Computed values

| compound | space group | system | method | mean atomic volume [Å³ per atom] | expt. |
|---|---|---|---|---|---|
| Al4As3Sb | Pmm2 | -1.6% biaxial strain in the (100) plane | GFN1-xTB (tight binding) | 22.1 | - |
| hexagonal ordered InSe0.5S0.5 | #187 | - | PET-OMAD-S+D3(BJ) (machine-learned potential) | 26.1 | - |
| tetragonal Zr2N | #136 | +2.4% uniaxial deformation along [001] | r2SCAN | 16.4 | - |
| tetragonal Ag2KPS4 | #121 | pressurized to 4 GPa | PBEsol | 20.1 | Ag2KPS4 (I-42m) at ambient pressure: volume 22.56 Å³/atom (diffraction) |
| monoclinic ordered Si2.5Ge0.5N4 | #6 | -1.5% uniaxial deformation along [100] | PBEsol | 10.7 | - |
| YGaAl2N4 | Pmmm | - | MACE-MPA-0 (machine-learned potential) | 10.6 | - |
| AuCu3-type YTl3 | Pm-3m | - | WC | 25.5 | volume 25.71 Å³/atom (diffraction) |
| monoclinic Cd4Pt3 | #12 | - | r2SCAN | 20.4 | - |
| monoclinic ZrSi3O8 | #10 | - | PBE | 9.2 | - |
| orthorhombic Al2B4N5P | #38 | - | PET-MAD-S 1.6+D3(BJ) (machine-learned potential) | 12.7 | - |
| trigonal AlSrSiH | #156 | - | optB88-vdW | 19.1 | - |
| cubic ordered BaZr0.5Ti0.5O3 | #225 | - | SevenNet-0 (machine-learned potential) | 14.2 | - |
| 4H-copper | #194 | - | LDA | 10.9 | Cu (Fm-3m): volume 11.58 Å³/atom (diffraction) |
| orthorhombic PbAs2S4 | #62 | - | PET-MAD-S 1.6 (machine-learned potential) | 23.9 | volume 23.16 Å³/atom (diffraction) |
| SiC | P63/mmc | - | non-SCC DFTB (tight binding) | 11.5 | SiC (R3m): volume 10.35 Å³/atom (diffraction) |
| Al2B2N2AsP | P-6m2 | - | PBE+D3 | 15.4 | - |